formula & space group & case & functional & remark & result & observed \\
\hline
Ba3Ga4Si2 & C2/m & Cu substituting for Si, 1 in 6 & r²SCAN & - & density of states N(E) averaged over approximately E$_{F}$ ± 0.4 eV 0.483 states/eV per atom & - \\
Mn$_{2}$PtCu & No. 22 & - & HISS & not the ground state & density of states N(E) averaged over approximately E$_{F}$ ± 0.4 eV 0.245 states/eV per atom; spin polarisation of the electronic states near the Fermi level -10.16 %; highest spin magnetic moment among all atomic sites 4.483 μ_B & - \\
AuSn$_{3}$Sb & No. 1 & neutral native Sn interstitial (Sn$_\text{i}$), periodic cell with 30 atoms & HSE & - & density of states N(E) averaged over approximately E$_{F}$ ± 0.4 eV 0.392 states/eV per atom & - \\
Ti$_{6}$CoSe$_{2}$ & No. 189 & - & SevenNet-l3i5 (machine-learned potential) & without LO-TO splitting & highest optical phonon frequency at Γ 293 cm⁻¹ & - \\
(010)-oriented Pb$_{5}$HgTe$_{6}$ surface & No. 12 & 13.5 Å thick film & HISS & - & ionisation energy 5.06 eV & - \\
Zr$_{2}$PdAl$_{3}$ & No. 194 & - & EAM (force field) & doubtful: it relaxed to a cell whose proportions differ from the given one's by over 8% & minimum optical phonon frequency ω$_{min}$ at the Γ point (imaginary modes negative) 55.08 cm⁻¹ & - \\
MgSc6Cu5 & Cmmm & - & r²SCAN & - & unit cell dimension a 4.641 angstrom; b-axis length 13.97 angstrom; cell parameter along the c axis 6.593 angstrom; crystallographic density D$_{x}$ 4.751 g cm⁻³; average nearest-neighbour interatomic distance 2.779 angstrom; minimum nearest-neighbour distance 2.764 angstrom & - \\
chalcopyrite CuAlS$_{2}$ & No. 122 & Au at the Al position (AuAl), on 1 of 8 sublattice sites & r²SCAN & - & substitutional energy 3.88 eV & - \\
α-PbCl2-type MnF$_{2}$ & - & - & r²SCAN+rVV10 & not the ground state & volume per atom 10.5 Å³ per atom & MnF2 (P42/mnm): volume 13.11 Å³/atom (diffraction) \\
Ta2W2O11 & R-3m & Hf substituting for Ta, 1 in 4 & DD-r²SCANH & - & calculated maximum gap around the Fermi energy 4.084 eV; calculated E$_{LUMO}$ − E$_{HOMO}$ 0.000 eV; net μ$_{spin}$ per cell 1 μ_B; highest spin magnetic moment among all atomic sites 0.344 μ_B & - \\
Rb$_{19}$BaCu$_{4}$Sb$_{8}$ & No. 8 & - & MS0 & doubtful: the moment doesn't fit the electron count, so bands are partly filled on this k-mesh & highest spin magnetic moment among all atomic sites 0.044 μ_B & - \\
(010)-oriented Si$_{3}$CSn$_{2}$ surface & No. 8 & 3.8 Å thick film & optB88-vdW & - & ionisation energy 5.01 eV & - \\
BaCaCuAl & R3m & neutral Al vacancy, 28-atom cell & r²SCAN+rVV10 & - & density of states N(E) averaged over approximately E$_{F}$ ± 0.4 eV 0.861 states/eV per atom & - \\
Hf2PtGe2 & C2/m & - & GGA-PBEsol & - & minimum optical phonon frequency ω$_{min}$ at the Γ point (imaginary modes negative) 65.03 cm⁻¹ & - \\
VCdI$_{4}$ & - & neutral Cd vacancy (Vac$_\text{Cd}$) in a sheet, periodic cell with 36 atoms & HSEsol & - & ionisation energy 6.11 eV & - \\
Cd6STe5 & P3m1 & Ag substituting for Cd (site 4 of 6), 1 in 18 & vdW-DF-cx & doubtful: the moment doesn't fit the electron count, so bands are partly filled on this k-mesh & calculated E$_{LUMO}$ − E$_{HOMO}$ 0.000 eV & - \\
(100)-oriented MnCo$_{3}$ surface & No. 139 & 3.5 Å thick film & PBEsol+SOC & - & work function Φ 4.36 eV & - \\
CsRbTe$_{3}$ & No. 9 & neutral native Rb interstitial (Rb$_\text{i}$), periodic cell with 30 atoms & GGA-PBEsol & - & calculated maximum gap around the Fermi energy 0.508 eV; calculated E$_{LUMO}$ − E$_{HOMO}$ 0.000 eV & - \\
ordered Sc$_{1.5}$In$_{0.5}$TiZnN & No. 69 & - & GGA-PBEsol & - & density of states N(E) averaged over approximately E$_{F}$ ± 0.4 eV 0.638 states/eV per atom & - \\
Mn$_{3}$Sn & No. 194 & - & GGA-PBEsol & - & density of states N(E) averaged over approximately E$_{F}$ ± 0.2 eV 1.062 states/eV per atom; spin polarisation of the electronic states near the Fermi level 25.86 %; highest spin magnetic moment among all atomic sites 1.642 μ_B & ordered moment 3 μB (for Mn, by neutron diffraction) \\
SnZnSe$_{2}$ & No. 186 & sheet, 3L & r²SCAN-L & doubtful: the gap is so narrow that the bands may be crossed or inverted & calculated lowest direct bandgap 0.337 eV & - \\
(11$\bar{2}$0)-oriented BeCdZnTe$_{3}$ surface & No. 156 & 6.4 Å thick film & HSE & - & γ$_{surf}$ 0.24 J/m² & - \\
Sr$_{2}$NiAuAl$_{4}$ & No. 6 & - & HSE & - & calculated E$_{gap}$ 0.00 eV & - \\
Nb$_{2}$GeO$_{6}$ & No. 9 & - & r²SCAN & - & average ε$_{∞}$ 5.847; directionally averaged long-wavelength refractive index 2.418 & - \\